DFT results

Within DFT (PBEsol), Fe3Cd (space group Pm-3n) is found to have a volume of 13.2 Å³/atom.
Sc2TaNbN4 (space group P3m1) (3 + 3 superlattice) was studied in DFT (r2SCAN), where its volume equals 10.9 Å³/atom.
Hf₃Al (space group Pmmn) was studied in MACE-MPA-0 (machine-learned potential), where its volume equals 20.3 Å³/atom.
Zr₆Ge₂N (space group P3̄1m) was studied in DFT (PBEsol), where its volume equals 19.9 Å³/atom.
ordered CrRuFeIn₀.₅Ga₀.₅ (space group P4̄m2) (1 + 1 superlattice) was studied in DFT (r2SCAN) (remark: doubtful), where its volume equals 13.7 Å³/atom.
Within MACE-MPA-0 (machine-learned potential), Sr₃Ca₃Sn₂O (space group P3̄m1) (2 + 2 superlattice) is found to have a volume of 29.2 Å³/atom.
Rb₂TiCl₅ (space group P4/mmm) was studied in DFT (r2SCAN), where its volume equals 30.9 Å³/atom.
GeAs (space group I4mm) was studied in DFT (PBEsol), where its volume equals 20.0 Å³/atom.
beta-RbCuC₂ was studied in DFT (r2SCAN), where its volume equals 24.9 Å³/atom. Experiment gives it a volume of 24.47 Å³/atom (diffraction).
Within PET-OMAD-S (machine-learned potential), MgZr2In (space group P4/mmm) is found to have a volume of 21.0 Å³/atom.
Within SevenNet-l3i5 (machine-learned potential), SrRhNiSb₂ (space group P4/nmm) is found to have a volume of 21.7 Å³/atom.
Within DFT (r2SCAN), ordered MgAgAs₀.₅P₀.₅ (space group P4/nmm) (4 + 4 superlattice) is found to have a volume of 18.3 Å³/atom.
Zn2VS4 (space group I-4) was studied in DFT (r2SCAN), where its volume equals 21.0 Å³/atom.
SrLaCo (space group Cmcm) was studied in SevenNet-l3i5 (machine-learned potential) (remark: doubtful: it relaxed to a cell whose proportions differ from the given one's by over 8%), where its volume equals 32.0 Å³/atom.
Within MACE-MPA-0 (machine-learned potential), CrRu₂Ga₂ (space group I4/mmm) is found to have a volume of 13.9 Å³/atom.
Within hybrid DFT (HSE06), Cu₂CdGeSe₂S₂ (space group P4̄2m) (2 + 2 superlattice) is found to have a volume of 21.7 Å³/atom.
Within DFT (PBEsol), Ir₃PtCoNi (space group Pm) (1 + 1 superlattice) is found to have a volume of 13.3 Å³/atom.
Within hybrid DFT (HSE06), wurtzite-derived Mg₂SbN₃ is found to have a volume of 13.4 Å³/atom.
ordered Hf₁.₅Ti₁.₅Al (space group Pmm2) (1 + 1 superlattice) was studied in DFT (PBEsol), where its volume equals 18.1 Å³/atom.
CaYSeS (space group P4mm) (4 + 4 superlattice) was studied in DFT (PBEsol), where its volume equals 22.4 Å³/atom.
Within DFT (PBEsol), NiPdB (space group P4/mbm) (1 + 1 superlattice) is found to have a volume of 10.1 Å³/atom.
Ba₂AgAuIn (space group Pmmn) (2 + 2 superlattice) was studied in DFT (PBEsol), where its volume equals 29.6 Å³/atom.
LaYN₂ (space group P4/mmm) (3 + 3 superlattice) was studied in DFT (PBEsol), where its volume equals 16.3 Å³/atom.
Within SevenNet-l3i5 (machine-learned potential), Nb₂NiRu (space group P4/mmm) (1 + 1 superlattice) is found to have a volume of 15.5 Å³/atom.
Within DFT (r2SCAN), Hf₂Zr₂RuRh₃ (space group Cm) (2 + 2 superlattice) is found to have a volume of 17.7 Å³/atom.
Within DFT (r2SCAN), ordered Mg₀.₅Zn₀.₅O (space group P3m1) (2 + 2 superlattice) is found to have a volume of 11.8 Å³/atom.
Pt₂B (space group P4/mmm) was studied in HSE12s, where its volume equals 12.7 Å³/atom.
FeIr₄ZnGa₂ (space group P4/mmm) was studied in DFT (PBEsol), where its volume equals 13.5 Å³/atom.
Within DFT (r2SCAN), TiCrMn (space group I4mm) is found to have a volume of 12.5 Å³/atom.
Within DFT (PBEsol), Ag₅Pd₅Sn₂ (space group Pmma) (2 + 2 superlattice) is found to have a volume of 16.4 Å³/atom.
MgPtGa (space group P63/mmc) was studied in BEEF-vdW, where its volume equals 16.9 Å³/atom.
PdPtTe2 (space group P-6m2) (4 + 4 superlattice) was studied in SevenNet-l3i5 (machine-learned potential), where its volume equals 22.5 Å³/atom.